Crystal & Symmetry & System & Method & Remark & Result & lab value \\
\hline
Ga$_3$AlSbAs$_3$ & Pm, monoclinic & - & DFT-PBEsol & - & longitudinal speed of sound in a polycrystal 4.786 km/s; transverse speed of sound in a polycrystal 2.741 km/s; elastic Debye temperature 313.9 K & - \\
Zr$_6$AlGa$_2$N$_3$ & C2/m, monoclinic & - & DFT (r2SCAN) & - & lattice constant a 5.634 Å; lattice constant b 9.751 Å; lattice constant c 7.315 Å; density 6.461 g/cm³; mean distance to the nearest neighbour 2.434 Å; β of the conventional cell 104.8 ° & - \\
BeCu2BrCl3 & Cm & -2.4% biaxial strain in the (010) plane, other dimensions held & DFT (r2SCAN) & - & energy relative to the unstrained cell 6.134 meV/atom; mean in-plane stress, positive in tension -2.044 GPa & - \\
Ba2Y2Ag2S2TeSe3 & Cm & - & DFT-PBEsol & - & longitudinal speed of sound in a polycrystal 3.956 km/s; transverse speed of sound in a polycrystal 2.266 km/s; elastic Debye temperature 254.4 K & - \\
Ti$_2$AgAl$_3$ & Cmmm, orthorhombic & biaxially strained by +1.5% in the (010) plane, cell otherwise fixed & TPSS & - & calculated band gap 0.00 eV & - \\
CaWSe$_4$ & I4$_1$/a, tetragonal & - & HLE17 & - & hole mass (harmonic mean over directions) 1.238 m_e & - \\
MoNi$_2$ & C2/c, monoclinic & - & MACE-MPA-0 (machine-learned potential) & - & shear modulus (Hill average) 83.99 GPa; Young's modulus (Hill average) 225.5 GPa; Poisson's ratio (Hill average) 0.342; longitudinal speed of sound in a polycrystal 6.093 km/s; transverse speed of sound in a polycrystal 2.983 km/s; elastic Debye temperature 429.7 K & - \\
nitrogen & Cmcm, orthorhombic & - & HSE06+D3 & - & calculated band gap 9.54 eV & N2 (Pa-3): optical gap 8.5 eV (film, 6 K, VUV absorption) \\
Mg6Hf2ZrIn3 & C2/m & at 6 GPa & hybrid DFT (HSE06) & - & volume 19.7 Å³ per atom & - \\
V$_8$Au & I4/mmm, tetragonal & (001) biaxial strain, ε = -2% & DFT-PBEsol & without LO-TO splitting & highest zone-center phonon 350 cm⁻¹ & - \\
In$_3$GaAlP$_5$ & R3m, rhombohedral & - & DFT (r2SCAN) & - & electron effective mass 0.14 electron masses & - \\
half-Heusler MnCoTe & - & uniaxial strain ∥ [111]: -1.5% & DFT-PBEsol & - & magnetic moment 1.33 μB per atom & - \\